{"compound": "Ga4P3N", "space_group": "P-43m", "system": "P_Ga^0 defect, vs. pure elements, 32 atoms/cell", "method": "PBE", "E_form [eV]": 1.23}
{"compound": "Na4Sb4Se7S", "space_group": "R3m", "method": "r2SCAN+D3(BJ)", "remark": "doubtful", "harmonic average of the effective mass of holes over crystal directions [m_0]": 0.622}
{"compound": "Li2MnCoAs2 (001) surface", "space_group": "P-4m2", "system": "18.7-Å-thick slab", "method": "PW91", "remark": "doubtful", "average DOS within approximately ±0.2 eV of the Fermi level [states/eV per atom]": 0.623, "degree of spin polarisation around E_F [%]": -30.14, "maximum local spin moment [μB]": 2.058}
{"compound": "SrHfO3", "space_group": "Pnma", "method": "PBEsol", "V/N [Å³ per atom]": 13.4}
{"compound": "θ-Al2Cu (100) surface", "system": "6.1-Å-thick slab", "method": "PBE", "work function [eV]": 4.51}
{"compound": "thortveitite-type indium pyrosilicate (110) surface", "system": "15.6-Å-thick slab", "method": "PW91", "electron affinity χ [eV]": 4.94}
{"compound": "ordered Sc0.5In0.5N", "space_group": "I41/amd", "method": "MACE-MPA-0 (machine-learned potential)", "elastic constant C44 [GPa]": 127.2}
{"compound": "beta-Sn3N4", "space_group": "P63/m", "system": "C substituting for N (site 2 of 2), 1 in 16", "method": "PBE+D3(BJ)", "remark": "doubtful: it includes the strain energy of another functional's geometry", "ΔE_sub [eV]": 2.66}
{"compound": "Cd2Zn5O7", "space_group": "R3m", "system": "V_O^0 defect (site 6 of 7), vs. pure elements, 42 atoms/cell", "method": "PBE", "E_form [eV]": 3.20}
{"compound": "ordered Mg0.8Cd0.2O", "space_group": "Immm", "method": "HSE06@PBE", "theoretical band gap [eV]": 3.68}
{"compound": "cubic zinc telluride (110) surface", "system": "4.4-Å-thick slab", "method": "PBEsol", "remark": "doubtful: it includes the strain energy of another functional's geometry", "surface formation energy [J m⁻²]": 0.36, "lab value": "surface energy = 0.56 J/m² ((110) face, fracture energy, fracture experiments)"}
{"compound": "Cs2SnI6", "space_group": "Fm-3m", "system": "Ti substituting for Sn, 1 in 4", "method": "PET-OMAD-S (machine-learned potential)", "ΔE_sub [eV]": -1.93}
{"compound": "ordered In0.8Ga0.2P (100) surface", "space_group": "Imm2", "system": "4.1-Å-thick slab", "method": "PBEsol", "mean nearest-neighbour (NN) spacing [angstrom]": 2.412, "film thickness (nucleus to nucleus) [angstrom]": 2.684, "minimum interatomic distance [angstrom]": 2.288}
{"compound": "SnPbGeSiO8", "space_group": "Pmmm", "method": "PBEsol", "theoretical density [g cm⁻³]": 7.008, "mean nearest-neighbour (NN) spacing [angstrom]": 1.916, "lattice parameter along the a axis [angstrom]": 3.050, "b lattice parameter [angstrom]": 6.499, "unit-cell parameter c [angstrom]": 6.629, "average distance from Sn to its 6 nearest neighbors [angstrom]": 2.008}
{"compound": "ZnWO4", "space_group": "P2/c", "method": "HSE06@PBE", "theoretical band gap [eV]": 4.65}
{"compound": "β-TaNO", "space_group": "P21/c", "system": "(001) surface, 10.3 Å film", "method": "HSE06@PBE", "theoretical minimum vertical band gap [eV]": 3.170, "lab value": "bulk TaNO (P21/c): smallest direct gap = 2.67 eV (powder, optical)"}
{"compound": "HfTiAg (100) surface", "space_group": "I4mm", "system": "4.6-Å-thick slab", "method": "PBEsol", "work function [eV]": 3.77}
{"compound": "ordered Sc0.25In0.75N", "space_group": "Pm-3m", "system": "C_N defect (next to 4 In and 2 Sc), 25% C doping", "method": "PBEsol", "theoretical occupied-unoccupied gap [eV]": 0.000}
{"compound": "ordered Al0.25Ga0.75Sb", "space_group": "P3m1", "method": "PBE", "V/N [Å³ per atom]": 30.0}
{"compound": "Ni2MnGa (100) surface", "space_group": "I4/mmm", "system": "3.7-Å-thick slab", "method": "vdW-DF-C09", "average DOS within approximately ±0.2 eV of the Fermi level [states/eV per atom]": 0.588, "degree of spin polarisation around E_F [%]": -9.30, "maximum local spin moment [μB]": 3.937}
{"compound": "InGa4As3Sb2 (010) surface", "space_group": "Cm", "system": "4.2-Å-thick slab", "method": "PBEsol", "surface formation energy [J m⁻²]": 0.48}
{"compound": "ordered WS1.75Se0.25", "space_group": "P3m1", "system": "V_W^0 defect (site 4 of 4), simulation box of 48 atoms", "method": "PBE+D3(BJ)", "average outward movement of the atoms coordinating the defect site [angstrom]": 0.002, "maximum host-atom displacement [angstrom]": 0.079}
{"compound": "InBP2", "space_group": "R3m", "system": "S_P defect (4-fold site), 1 out of 14", "method": "AM05", "average DOS within approximately ±0.4 eV of the Fermi level [states/eV per atom]": 0.195}
{"compound": "cubic K2SiF6", "space_group": "Fm-3m", "system": "(110) surface, 11.4 Å film", "method": "LDA", "ionization energy [eV]": 8.38}